Calculated properties

| compound | symmetry | case | theory | remark | cell volume per atom [A^3/atom] | measured |
|---|---|---|---|---|---|---|
| Hf<sub>2</sub>TiMnAl<sub>3</sub> | P6mm | -1% uniaxial strain along [11-20] | r²SCAN+rVV10 | doubtful | 17.0 | - |
| Pb<sub>3</sub>Zn<sub>2</sub>Se<sub>2</sub>Te<sub>3</sub> | R3m | - | r2SCAN | - | 35.2 | - |
| ZnSe | - | - | LDA | - | 21.7 | volume = 22.76 Å³/atom (diffraction) |
| NiS | Fm-3m | - | HSE06 | - | 12.9 | NiS (R3m): volume = 14.02 Å³/atom (diffraction) |
| CaGeP2O8 | C2/m | - | MACE-MPA-0 (machine-learned potential) | - | 12.2 | CaGeP2O8 (C2/c): volume = 11.48 Å³/atom (293 K, diffraction) |
| BeCu<sub>2</sub>SnTe<sub>4</sub> | I-4 | - | PBEsol | - | 26.4 | - |
| Sc<sub>3</sub>AgAl<sub>2</sub> | P4/mmm | - | r2SCAN | - | 19.6 | - |
| TlCdBiCl6 | P312 | - | HSE06 | - | 33.4 | - |